DFT results

Task: estimate the HSE12 result for YRhSe [F4̄3m] (at the lattice parameters of YRhTe).
Answer: calculated bandgap 0.00 eV

Task: estimate the hybrid DFT (HSE06) result for Ta₄W₃ [P6/mmm].
Answer: calculated bandgap 0.00 eV

Q: What does hybrid DFT (HSE06) give for AuInS₂ [R3̄m] (+2% strain applied along the [0001] axis)?
A: The calculated bandgap is 1.68 eV.

Task: estimate the rSCAN result for Mo₂InSn₃ [Fmm2].
Answer: calculated bandgap 0.00 eV

Task: estimate the OFR2 result for SrAg₂ [C2/m].
Answer: calculated bandgap 0.00 eV

Task: estimate the DFT (LDA) result for sinoite (Si₂N₂O) (+3% biaxial strain parallel to (001)).
Answer: calculated bandgap 4.54 eV

Q: What does hybrid DFT (HSE06) give for CsTlI₂ [R3m]?
A: The calculated bandgap is 3.76 eV.

Task: estimate the hybrid DFT (HSE06) result for KSeBiS [Cm] (remark: doubtful: this method may have relaxed the cell to another structure than the given one).
Answer: calculated bandgap 2.04 eV

Task: estimate the HSEsol+SOC result for YAgGa [P-6m2].
Answer: calculated bandgap 0.00 eV

Task: estimate the HSE06+D3(BJ) result for Pt2Se3Te [P3m1] (-2% uniaxial strain along [1-100]).
Answer: calculated bandgap 0.00 eV

Q: What does vdW-DF-C09 give for Cu2InGaSe2S2 [Fmm2] (remark: doubtful: the gap is so narrow that the bands may be crossed or inverted)?
A: The calculated bandgap is 0.14 eV.
In experiments on Cu2InGaSe2S2 (alloy, I-42d), the band gap is 1.56 eV (nanostructure, 295 K, optical absorption).

Q: What does DFT (r2SCAN) give for ZnSiAs₂ [R3m] (+2% equibiaxial strain in (112̄0), other strain components zero)?
A: The calculated bandgap is 0.00 eV.
In experiments on unstrained ZnSiAs2 (I-42d), the band gap is 1.74 eV.

Q: What does GLLB-SC give for CsLi₂RhCl₆ [R3̄] (at 6 GPa)?
A: The calculated bandgap is 3.51 eV.

Task: estimate the r²SCAN0 result for ordered PbS₀.₂Te₀.₈ [R3m].
Answer: calculated bandgap 1.73 eV

Q: What does hybrid DFT (HSE06) give for AgBSSe [I2₁2₁2₁]?
A: The calculated bandgap is 2.70 eV.

Q: What does DFT (r2SCAN) give for ScAuCu [P4/mmm]?
A: The calculated bandgap is 0.00 eV.

Task: estimate the DD-RSH-CAM result for LiMg₂AlTe₄ [I4̄2m] (at 1.5 GPa).
Answer: calculated bandgap 3.66 eV

Task: estimate the HISS+SOC result for Ag₄CuGaAs [P4/mmm] (remark: doubtful: it relaxed to a cell whose proportions differ from the given one's by over 8%).
Answer: calculated bandgap 0.00 eV

Task: estimate the DFT (LDA) result for ordered Sr₀.₅Ca₀.₅AgAuSi₂ [C222].
Answer: calculated bandgap 0.00 eV

Task: estimate the DD-RSH-CAM+SOC result for ordered Mg₀.₅Cd₀.₂₅Hg₀.₂₅Se [Pm].
Answer: calculated bandgap 2.18 eV

Task: estimate the TPSS result for Ca6HfSe2S6 [Fm-3m].
Answer: calculated bandgap 2.37 eV

Task: estimate the PBEsol0 result for SrAl₂Te₄ [I422].
Answer: calculated bandgap 2.82 eV

Q: What does evGW@r²SCAN give for fluorite CdF₂ (-2.25% strain applied along the [111] axis)?
A: The calculated bandgap is 6.94 eV.
As measured, unstrained CdF2 (cubic fluorite, Fm-3m) has a band gap of 8.0 eV.

Q: What does DFT (r2SCAN) give for Mo₅Pt₃ [Cmmm] (at the lattice parameters of Nb₅Pt₃)?
A: The calculated bandgap is 0.00 eV.

Task: estimate the DSH result for double perovskite Sr2AlTaO6 [Fm-3m].
Answer: calculated bandgap 6.31 eV

Q: What does hybrid DFT (HSE06) give for InB₄P₃As₂ [R3m] (at 6 GPa)?
A: The calculated bandgap is 0.00 eV.

Q: What does DFT (r2SCAN) give for NbNi2 [Cmcm] (+1.6% biaxial strain in the (001) plane, other dimensions held)?
A: The calculated bandgap is 0.00 eV.

Q: What does PBEsol+DMFT give for MgZrPd₂ [P4/mmm]?
A: The calculated bandgap is 0.00 eV.

Task: estimate the DFT (LDA) result for Ti4MoNi [P4/mmm].
Answer: calculated bandgap 0.00 eV

Q: What does DFT (LDA) give for BaSrAuGa [R3m] (at the lattice parameters of BaSrIrGa)?
A: The calculated bandgap is 0.00 eV.

Task: estimate the r²SCAN+rVV10 result for Ni₃In [P6₃/mmc] (-0.8% strain applied along the [11̄00] axis).
Answer: calculated bandgap 0.00 eV
Experiment gives unstrained Ni3In (P63/mmc) a band gap of 0 eV (a metal, no gap).

Task: estimate the GW (G0W0@HSE06) result for ordered In₀.₅Al₀.₂₅Ga₀.₂₅Se [I4̄2m] (at the lattice parameters of In₂AlGaTe₄).
Answer: calculated bandgap 1.14 eV